Computed values

1. InSnTe₂ (space group R3̄m): r2SCAN+rVV10 formation energy per atom -0.32 eV per atom
2. Cu₂(HCO₃)(NO₃)₃ (space group P2₁): r2SCAN+U+rVV10 formation energy per atom -0.67 eV per atom
3. Ba₅W₄O₁₅ (space group P6₃/mmc): r2SCAN+rVV10 formation energy per atom -2.83 eV per atom
4. SrCa₂GeSe₂S₂ (space group Cm): r2SCAN+rVV10 formation energy per atom -1.83 eV per atom
5. Hf₂Pb₂N (space group P3̄m1): r²SCAN formation energy per atom -0.77 eV per atom
6. HgIr2Se4 (space group Fd-3m): r2SCANh formation energy per atom -0.43 eV per atom
7. NiIrSi (space group F4̄3m): r²SCAN formation energy per atom -0.58 eV per atom
8. AgAl₅S₈ (space group P4₃32): HSE06 formation energy per atom -1.04 eV per atom
9. BiAlTe₂ (space group P3̄m1): r2SCAN+rVV10 formation energy per atom -0.22 eV per atom
10. FeB (space group R-3m): r²SCAN formation energy per atom -0.06 eV per atom; vs observed: FeB (Pnma): formation enthalpy -71.2 kJ/mol, or -0.369 eV/atom (powder, 298 K)
11. NaLa₁₂Sn₂VO₂₄ (space group P1): r²SCAN formation energy per atom -3.28 eV per atom
12. BiTa6O10(AsO4)5 (space group P1): r2SCAN+rVV10 formation energy per atom -2.17 eV per atom
13. Sc₆GeTe₅ (space group C2/m): r2SCAN+rVV10 formation energy per atom -1.31 eV per atom
14. PdAu₃ (space group I4/mmm): r²SCAN formation energy per atom -0.09 eV per atom; vs observed: PdAu3 (alloy, Fm-3m): formation enthalpy -32 kJ/mol, or -0.082 eV/atom (298 K, direct reaction calorimetry)
15. Al₅P₃Te₃ (space group Cc): r²SCAN formation energy per atom -0.61 eV per atom
16. In₁₈RuMoReO₃₆ (space group P3): r²SCAN formation energy per atom -1.79 eV per atom